| Formula | Space group | Case | Method | Remark | Magnetization M [μB per atom] | expt. |
|---|---|---|---|---|---|---|
| Si₂CrMo₂N₅ | R3m, No. 160 | - | HSE | not the ground state | 0.26 | - |
| VFeCoGe | F-43m, No. 216 | -2.25% uniaxial strain along [111] | LAK | doubtful | 0.50 | unstrained VFeCoGe (alloy, Im-3m): saturation moment per atom = 0.4481 μB (100 K, magnetization isotherm to 3 T) |
| CrNb₃S₆ | P6₃22, No. 182 | spins alternating (0001) planes | GGA-PBE | - | 0.00 | CrNb3S6 (P6322): net moment = 0.29 μB/atom (give or take 0.1, with its helix polarised by a field, at a low temperature, by magnetometry, on a single crystal) |
| CoFe | P4/mmm, No. 123 | - | BLYP | - | 1.97 | CoFe (CsCl type (B2), Pm-3m): saturation moment per atom = 2.35 μB (atomically ordered) |
| CsCl-type CuZr | - | - | GGA-PBEsol | - | 0.00 | - |
| GaFeO₃ | R3c, No. 161 | on the lattice of InFeO3 | r²SCAN | - | 1.00 | unstrained GaFeO3 (orthorhombic Pc2_1n, Pna21): saturation moment per atom = 0.09 μB (ceramic, 5 K, vibrating sample magnetometry) |
| vanadium dioxide(R) | - | +1.6% biaxial strain in the (100) plane | GGA-PBE | - | 0.33 | - |
| NiFe₂Co | P-6m2, No. 187 | - | GGA-PBE | - | 1.82 | - |
| VFe₈Zn₃O₁₆ | P-4m2, No. 115 | - | PBE+U | - | 1.32 | - |
| TiTaO₄ | P-4m2, No. 115 | at 4 GPa | GGA-PBEsol | - | 0.15 | - |
| La₃MnBr₃ | Pm-3m, No. 221 | spins ferromagnetic | LDA | doubtful | 0.18 | - |
| TiCo | Pm-3m, No. 221 | at 12 GPa | RPBE | doubtful | 0.41 | - |
| CrTaTe₄ | P2/m, No. 10 | - | r²SCAN | - | 0.46 | - |
| CeRuPO | P4/nmm, No. 129 | at 5 GPa | GGA-PBE | - | 0.25 | CeRuPO (tetragonal ZrCuSiAs type, P4/nmm) at ambient pressure: saturation moment per atom = 0.3 μB (single crystal, in a saturating field, in the basal plane, magnetization) |
| Bi₂RuFeO₆ | R3, No. 146 | -3.6% biaxial strain in the (0001) plane | WC | - | 0.40 | - |
| Na₂CaNiF₇ | Ima2, No. 46 | - | r²SCAN | - | 0.09 | - |